Calculated properties

| Crystal | Space group | Case | experimental value | Method | Result |
|---|---|---|---|---|---|
| zinc blende cadmium oxide | - | (110) surface, 5.4 Å thick | - | DFT-LDA | VBM depth below vacuum 6.0 eV |
| wurtzite gallium nitride | P6_3mc | (10-10) surface, 11.2 Å thick | electron affinity = 4.06 eV ((10-10) face, scanning tunnelling spectroscopy in vacuum) | DFT (PBEsol) | electron affinity (EA) 4.3 eV |